Computed values

Compound & Symmetry & System & Functional & Remark & Result & measured \\
\hline
tetragonal Zr2Si (101) & I4/mcm & 8.2 Å film & RPBE & - & average DOS within approximately ±0.2 eV of the Fermi level 0.863 states/eV per atom & - \\
tetragonal Si2GeSn & P-4m2 & neutral germanium-on-silicon antisite, 32-atom cell & BLYP & - & calculated gap between the highest occupied and lowest unoccupied levels 0.152 eV & - \\
orthorhombic MoO3 & - & two-dimensional crystal, 1 layer & PBE0@PBE & - & electron affinity χ 5.87 eV & MoO3 (Pnma): electron affinity 6.4 eV \\
rhombohedral ZnMgSSe (11-20) & R3m & 6.0 Å film & PBE+D3(BJ) & doubtful: it includes the strain energy of another functional's geometry & surface formation energy 0.71 J/m^2 & - \\
trigonal VNb3Ta2N6 & P3 & - & SCAN & - & calculated electronic band gap 0.00 eV & - \\
orthorhombic Si2CN4 (100) & Aea2 & 13.8 Å film & PBE+D3 & doubtful: it includes the strain energy of another functional's geometry & surface formation energy 1.31 J/m^2 & - \\
gray Se & - & substitutional iodine impurity, 1 in 27 & PBE+D3(BJ) & doubtful: it relaxed to a cell whose proportions differ from the given one's by over 8% & substitution energy 0.65 eV & - \\
monoclinic WTeS & C2/m & two-dimensional crystal, 2 layers & vdW-DF2 & - & effective mass of electrons 0.36 m_e & - \\
orthorhombic Y2O3 & Pbcn & - & r2SCAN meta-GGA & - & atomic volume 14.1 Å³ per atom & Y2O3 (Ia-3): volume 14.90 Å³/atom (295 K, diffraction) \\
alpha-Bi2Mg3 & P-3m1 & copper atom occupying a magnesium lattice site (6-fold site), 1 in 18 & DFT (PBEsol) & - & lattice parameter along the a axis 4.647 Å; lattice parameter c 7.240 Å; ⟨d⟩ from the doped site to its 6 NNs 2.975 Å; relative variation of the volume per atom -1.647 % & - \\
orthorhombic Sn2Zr (010) & Fddd & 4.8 Å film & r2SCAN meta-GGA & - & workfunction 4.56 eV & - \\
tetragonal NiPdFeMn & P4mm & - & SevenNet-0 (machine-learned potential) & - & bulk modulus 92 GPa & - \\
L10 PdNi (110) & - & 5.7 Å film & PET-OMat-S (machine-learned potential) & - & surface formation energy 1.78 J/m^2 & - \\
monoclinic KSbSe2 (001) & P2/c & 18.8 Å film & r2SCAN meta-GGA & - & ionization energy 5.03 eV & - \\
rhombohedral ZnLi2 (11-20) & R3m & 10.0 Å film & DFT (PBEsol) & - & average DOS within approximately ±0.2 eV of the Fermi level 0.389 states/eV per atom & - \\
Cs2RbTaO8 & I-42m & As substituting for O (7-fold site), 1 in 16 & DFT-LDA & - & lattice parameter along the a axis 7.326 Å; lattice parameter c 7.897 Å; average distance from the impurity site to its closest neighbour 1.835 Å; relative variation of the volume per atom 5.856 % & - \\
ZrTiSi4 & F222 & neutral Si vacancy (next to 9 Si, 2 Ti and 3 Zr), 36-atom cell & DFT (PBE) & - & average nearest-neighbor outward relaxation at the defect site -0.012 Å; displacement d_max of the most displaced host atom 0.093 Å & - \\
2H-GaSb (10-10) & - & 14.9 Å film & DFT (PBEsol) & - & ionization energy 4.44 eV & GaSb (F-43m): ionisation energy 4.76 eV \\
ScInGa2O6 & P-3m1 & (10-10) surface, 5.7 Å film & DFT (PBE) & - & electron affinity χ 4.60 eV & - \\
trigonal NbTaN2 & P-3m1 & neutral tantalum vacancy defect, under +1.2% of biaxial strain in the (0001) plane, 32-atom cell, from the pure elements & PET-OMat-S (machine-learned potential) & - & formation energy E_f 0.92 eV & - \\
zinc-blende AlP & F-43m & (110) surface, 7.7 Å film & DFT (PBE) & - & calculated lowest direct bandgap 1.798 eV & bulk AlP (zincblende, F-43m): smallest direct gap 3.62 eV (300 K, excitonic gap, photoluminescence) \\
monoclinic HfAg2BaO4 & C2/m & - & MACE-MPA-0 (machine-learned potential) & - & atomic volume 18.5 Å³ per atom & - \\
Nb2STe2Se & - & two-dimensional crystal & r²SCAN+rVV10 & - & workfunction 5.19 eV & - \\
monoclinic SnGeSe4 & P2/m & arsenic atom occupying a selenium lattice site (next to 2 Ge and 1 Sn), 1 in 16 & DFT-LDA & - & substitution energy 0.98 eV & - \\